Computed values

## TiRuO₄ (P2₁/c)
r²SCAN+U results
volume per atom: 10.6 A^3/atom

## RbNaPbTe₂ (I4̄m2)
HSEsol results
volume per atom: 38.8 A^3/atom

## Np₃Zr₃Ru₄Bi₂ (P4/mmm)
DFT (PBE) results
volume per atom: 21.2 A^3/atom

## Mg₃Pt₅O₁₂ (Immm)
DFT (r2SCAN) results
volume per atom: 11.1 A^3/atom

## Sc₂WNi₂C₅ (I4/mmm)
DFT (r2SCAN) results
volume per atom: 10.0 A^3/atom

## RbCo2O4 (I-4)
hybrid DFT (HSE06) results
volume per atom: 18.0 A^3/atom

## KPdO (Cmme)
vdW-DF3-opt2 results
volume per atom: 17.4 A^3/atom

## Ba₅Pt₂Cd (I4/mcm)
DFT (r2SCAN) results
volume per atom: 38.0 A^3/atom

## Na₅InO₄ (Pmmn)
DFT (PBE) results
volume per atom: 15.9 A^3/atom

## Na2ThS3 (P63/mmc)
r²SCAN+rVV10 results
volume per atom: 23.9 A^3/atom

## Cs₃PdH₅ (P4/mbm)
DFT (r2SCAN) results
volume per atom: 23.3 A^3/atom

## NiMnTe (P4/nmm)
DFT (r2SCAN) results
volume per atom: 17.7 A^3/atom

## Yb₂GaTaO₆ (P2₁/c)
DFT (PBE) results
volume per atom: 11.9 A^3/atom

## CaRh₃Ge₂ (P6/mmm)
DFT (r2SCAN) results
volume per atom: 17.0 A^3/atom

## NiFe₃O₅F (P2₁)
r²SCAN+U results
volume per atom: 10.2 A^3/atom

## Na2Ni(SeO4)2·2H2O (P-1)
r²SCAN+U results
volume per atom: 10.6 A^3/atom

## Pa₂USn (P4/mmm)
DFT (r2SCAN) results
volume per atom: 24.2 A^3/atom

## MnP₂O₆ (C2/c)
r²SCAN+U results
volume per atom: 12.1 A^3/atom

## HfMnAs (Pnma)
DFT (r2SCAN) results
volume per atom: 15.9 A^3/atom

## K2Al2As2O7 (Imm2)
r²SCAN+rVV10 results
volume per atom: 16.9 A^3/atom

## CaAlSi (P2₁/c)
DFT (r2SCAN) results
volume per atom: 22.1 A^3/atom

## HBO2 (P212121)
DFT (PBE) results
volume per atom: 7.4 A^3/atom
experiment: HBO2 (P21/c): volume 8.79 Å³/atom (183 K, diffraction)

## NaIr4CdSi4 (P4/mmm)
DFT (r2SCAN) results
volume per atom: 16.2 A^3/atom

## Li₂Hg₃ (I2₁3)
DFT (r2SCAN) results
volume per atom: 21.4 A^3/atom